PBEsol gives rhombohedral La<sub>4</sub>Ba<sub>3</sub>O<sub>9</sub> [R3, #146] a calculated E<sub>gap</sub> of 2.9 eV. HSEsol gives tetragonal TiBaP<sub>2</sub> [P4/nmm, #129] a calculated E<sub>gap</sub> of 0.0 eV. HSE06 gives monoclinic MnCuNaSe<sub>2</sub> [Cm, #8] (-1.6% biaxial strain in the (001) plane) a calculated E<sub>gap</sub> of 1.7 eV. HISS+SOC predicts that In4SiS3 [Pmmm] has a calculated E<sub>gap</sub> of 0.0 eV. HSE12s predicts that trigonal W<sub>3</sub>MoSe<sub>7</sub>Te [P3m1, #156] has a calculated E<sub>gap</sub> of 1.1 eV. LDA gives rhombohedral HgCsN<sub>3</sub>O<sub>6</sub> [R3, #146] a calculated E<sub>gap</sub> of 1.3 eV. sX-LDA predicts that tetragonal AgMgBa [P4/nmm, #129] has a calculated E<sub>gap</sub> of 0.0 eV. HSE06+D3(BJ) predicts that C2N2Se3 [Pnma] (on the lattice of C2N2S3) has a calculated E<sub>gap</sub> of 2.8 eV. r2SCAN0 gives orthorhombic MgCu<sub>2</sub>Cl<sub>4</sub> [Aem2, #39] a calculated E<sub>gap</sub> of 3.9 eV. HSE06 gives orthorhombic Sn<sub>3</sub>Mg<sub>4</sub> [Immm, #71] (+3.6% shear strain between [100] and [010]) a calculated E<sub>gap</sub> of 0.0 eV. HSE06 predicts that tetragonal Cu<sub>2</sub>BaO<sub>2</sub> [I4<sub>1</sub>/amd, #141] has a calculated E<sub>gap</sub> of 2.7 eV. DD-PBE0 gives rhombohedral lanthanum aluminum oxide [R-3c, #167] a calculated E<sub>gap</sub> of 5.9 eV. Experimentally, it has a band gap of 5.6 eV (single crystal, optical measurement). r2SCAN+D3(BJ) predicts that Y2OS2 [P4/nmm] (remark: doubtful: the gap is so narrow that the bands may be crossed or inverted) has a calculated E<sub>gap</sub> of 0.1 eV. LDA predicts that monoclinic LuYSi<sub>2</sub>O<sub>7</sub> [C2, #5] has a calculated E<sub>gap</sub> of 4.6 eV. HSE12s predicts that monoclinic Pt<sub>2</sub>HfS<sub>6</sub> [C2/m, #12] has a calculated E<sub>gap</sub> of 1.7 eV. LDA (VWN) predicts that tetragonal Fe<sub>4</sub>CuV<sub>5</sub> [P4/mmm, #123] has a calculated E<sub>gap</sub> of 0.0 eV.